Calculated properties

According to r2SCAN meta-GGA, Ti6CN2 (P42/mnm) has a net spin moment of 0.00 μ_B/atom.
At the r2SCAN meta-GGA level, the (10-1) surface of Mg3HgO4 (Cm) shows a γ_surf of 1.08 J/m².
When CaGa2O4 (P21/c) is measured, the volume is 13.29 Å³/atom (diffraction). At the first-order quasi-harmonic phonons in HSE06 (with r²SCAN's k-mesh correction) level, calcium-ferrite-type CaGa₂O₄ shows a HSE06 equilibrium volume at 300 K with phonon contributions of 10.40 Å³/atom and an absolute ratio of negative- to positive-Grüneisen mode contributions to thermal expansion at 300 K (HSE06) of 0.00 %.
According to r2SCAN meta-GGA, Sc₉Sn₃N₂ (No. 164) has a calculated VBM–CBM gap of 0.00 eV.
According to r2SCAN meta-GGA, the ScPt₂Si (132) surface (No. 63) has a work function Φ of 4.11 eV.
At the r2SCAN meta-GGA level, the LaCoSb₂ (112) surface (No. 129) shows a γ_surf of 0.90 J/m².
In experiments on Sr3Al2O6 (Pa-3), the formation enthalpy is -3544.7 kJ/mol (298 K). According to HSE06 hybrid DFT, Sr₃Al₂O₆ (No. 148) has an E_form of -3.01 eV per atom.
According to r2SCAN meta-GGA, CaMg₂As₂ (No. 164) has a bulk modulus B0 of 55 GPa.
At the r2SCAN meta-GGA level, the LaAu₂Al₃ (100) surface (No. 12) shows a γ_surf of 1.18 J/m².
According to r2SCAN meta-GGA, the K₂Pd₄P₃ (001) surface (No. 119) has a γ_surf of 0.39 J/m².
According to anisotropic Eliashberg theory in r²SCAN, Ca₂NiPd₂ (No. 71) has a superconducting transition temperature from anisotropic Eliashberg theory with the r2SCAN functional of 0.0 K.
According to Boltzmann transport with scattering in proportion to the density of states (r²SCAN's bands fitted to HSE06's, with spin-orbit coupling), ZrOTe (No. 129) (temperature: 900, bands: hse06) has a S (undoped, T = 900 K, τ⁻¹ ∝ DOS) of 557 μV/K.
According to the Boltzmann equation for a metal (on r²SCAN's electron-phonon coupling, with PBEsol's spin-orbit correction), Hf₆O (No. 148) has an electron MFP at 300 K (r²SCAN, incl. SOC correction if any) of 7.6 nm, a phonon-limited electrical resistivity at 300 K (r2SCAN, including any spin-orbit correction) of 61.81 micro-ohm cm, an electrical resistivity of a square nanowire 8 nm wide at 300 K (r2SCAN, with any SOC correction) of 77.2 micro-ohm cm, a τ_Drude(300 K) of 19.3 fs, a ratio of worst-direction to best-direction resistivity in r2SCAN, after any SOC correction of 1.61 and a minimum over directions of the phonon-limited resistivity ρ at 300 K (r2SCAN, with SOC correction if any) of 46.27 micro-ohm cm.
According to r²SCAN+rVV10, AsSe₂ (No. 4) has a bulk modulus B0 of 18 GPa.
According to derived from displacements and Berry phases for the dielectric response (r²SCAN), Ti2V2O7 (P-1) has a lowest polar transverse optical phonon frequency ωTO of 151 cm-1.
Experiment gives Cd3Al2Ge3O12 (Ia-3d) a refractive index of 1.908 (at 589 nm). According to r²SCAN, of the electrons alone, at long wavelengths, Cd₃Al₂Ge₃O₁₂ garnet has an optical birefringence of 0.000 and a refractive index n of 1.916.
At the r²SCAN+U level, AgCr₃O₈ (No. 12) shows a G-modulus of 29 GPa and a Young's modulus of elasticity of 74 GPa.
According to DD-r²SCANH with spin-orbit coupling, HfGeO₄ (No. 141) has a calculated VBM–CBM gap of 7.45 eV.
According to r2SCAN meta-GGA, Zr3Fe8Sn (R3m) has a net spin moment of 1.33 μ_B/atom.
At the r2SCAN meta-GGA level, the Ni₇PtSi₈ (11̄1) surface (No. 2) (spin-restricted) shows a γ_surf of 1.70 J/m².
According to r²SCAN+U, Bi₂Fe₂In₂O₉ (No. 55) has a G-modulus of 31 GPa and a Young's modulus of elasticity of 81 GPa.
At the r²SCAN+U level, K2CoV2O7 (P-421m) shows a bulk modulus B0 of 42 GPa.
At the r2SCAN meta-GGA level, TcNi₇ (No. 225) shows a cell volume per atom of 11.1 Å³/atom.
According to r2SCAN meta-GGA, SmCoGe (No. 62) has a bulk modulus B0 of 67 GPa.